- iron palladium (FePd) (space group I4₁/amd), (001) in-plane biaxial strain of +1%, no out-of-plane cell relaxation: MEAM (force field) (remark: without LO-TO splitting) ω_max(Γ) 196 cm^-1
- TlGeSbI₆ (space group P312): SevenNet-0 (machine-learned potential) volume 45.8 Å^3/atom
- half-Heusler LiAlSn: AM05 B0 46 GPa
- Ti3S2Se4 (space group P3m1): OFR2 average DOS within approximately ±0.2 eV of the Fermi level 0.227 states/eV per atom
- SrNi₂Si₂N (space group Fmmm): HISS average DOS within approximately ±0.4 eV of the Fermi level 0.243 states/eV per atom
- CuNi₂InSb (space group P3m1): PET-OMat-S (machine-learned potential) B0 111 GPa
- Ni₂CuIn (space group I4/mmm): PBEsol c13 149.3 GPa, c33 202.2 GPa, c44 93.89 GPa, intraband plasma frequency ωp (isotropic average) 5.982 eV, in-plane Drude plasma frequency 5.123 eV, Drude plasma energy ħω_p along the c axis 7.408 eV
- GaAlB2N4 (space group R3m), +2% biaxial strain in the (0001) plane: r2SCAN strain-induced change in total energy 11.04 meV/atom, mean in-plane stress (negative in compression) 10.61 GPa
- PdNiSb (space group F-43m): MS1 average DOS within approximately ±0.2 eV of the Fermi level 0.618 states/eV per atom, avg. Fermi velocity vF 7.012 10⁵ m/s
- Ga₄NP₂As (space group R3m), P = 6 GPa: rev-vdW-DF2 average DOS within approximately ±0.2 eV of the Fermi level 0.054 states/eV per atom
- MgAuGa (space group F-43m): BEEF-vdW average DOS within approximately ±0.4 eV of the Fermi level 0.402 states/eV per atom
- aluminum monoselenide (AlSe) (space group Pnnm): LDA calculated Eg^dir 1.533 eV
- Ga₂Sb₄N₃As₃ (space group Pmm2): PBEsol formation energy from the elements 0.37 eV per atom
- InGaP₂ (space group Cmmm), P = 1.5 GPa: PBEsol calculated Eg^dir 1.018 eV; vs experiment: Ga0.5In0.5P (alloy, F-43m) at ambient pressure: band gap = 1.9 eV (298 K, direct, disordered, lattice-matched to GaAs, spectroscopic ellipsometry)
- Al3Ga2As5 (space group R3m): MACE-MPA-0 (machine-learned potential) minimum optical phonon frequency ω_min at the Γ point (imaginary modes negative) 43.35 cm^-1
- Ga₂Al₄P₃N₃ (space group P3m1): PET-MAD-S 1.6 (machine-learned potential) c44 60.36 GPa, Poisson's ratio νH in the Hill approximation 0.269, Vickers hardness HV from an empirical formula 10.18 GPa, longitudinal sound velocity vl (polycrystalline) 7.776 km s⁻¹, isotropic aggregate VS 4.369 km s⁻¹, Debye temperature ΘD from the average sound velocity 587.1 K
- TlLiCu₂Br₄ (space group I222): MS-PBEl formation energy from the elements -0.71 eV per atom
- LaRh₂Li₄ (space group I4/mmm): HSE06 formation energy from the elements -0.12 eV per atom
- Si₃GeS₄Se₄ (space group P1): HSE06 Si–neighbour distance averaged over the 4 closest atoms 2.210 Å
- AgCu (space group R-3m), on the lattice of PtCu: optPBE-vdW ρ0λ within the basal plane 7.510 10⁻¹⁶ Ω m², ρλ figure of merit for c-axis transport 7.840 10⁻¹⁶ Ω m²
- monoclinic hafnium oxide (space group P2₁/c): HSE06 calculated Eg^dir 5.700 eV; vs experiment: smallest direct gap = 5.61 eV (monoclinic, powder, 300 K, diffuse reflectance)
- InPd (space group P63/mmc), on the lattice of InCu: MACE-MPA-0 (machine-learned potential) (remark: without LO-TO splitting) ω_max(Γ) 313 cm^-1
- AuAlSe2 (space group P-4m2): HSEsol+SOC calculated bandgap 0.57 eV
- RbLiTe (space group P4/nmm): PET-OMat-S (machine-learned potential) (remark: without LO-TO splitting) ω_max(Γ) 306 cm^-1
- CsRbNa₂TiTe₄ (space group P2): r2SCAN+D3(BJ)-ATM mean clamped-ion dielectric constant 4.253, orientationally averaged refractive index in the long-wavelength limit 2.062
- MgTl2Se4 (space group R-3m): HSE06+D3(BJ) calculated bandgap 0.66 eV
- ZrAuAl₅ (space group P4/mmm): r2SCAN volume 17.7 Å^3/atom
- Y₂PdAg (space group P4/mmm): r2SCAN (remark: without LO-TO splitting) ω_max(Γ) 173 cm^-1
- CoBiS (space group Pmn21): r2SCAN-L average DOS within approximately ±0.2 eV of the Fermi level 0.351 states/eV per atom
- Pb4Se2STe (space group Cm), +1% uniaxial strain along [001]: GFN1-xTB (tight binding) volume 26.2 Å^3/atom
- Al₃PAs₂ (space group I-4m2): RS-DDH calculated Eg^dir 2.501 eV
- potassium cyanamide (K₂CN₂) (space group C2/m): rVV10 (remark: doubtful: it includes the strain energy of another functional's geometry) formation energy from the elements -0.62 eV per atom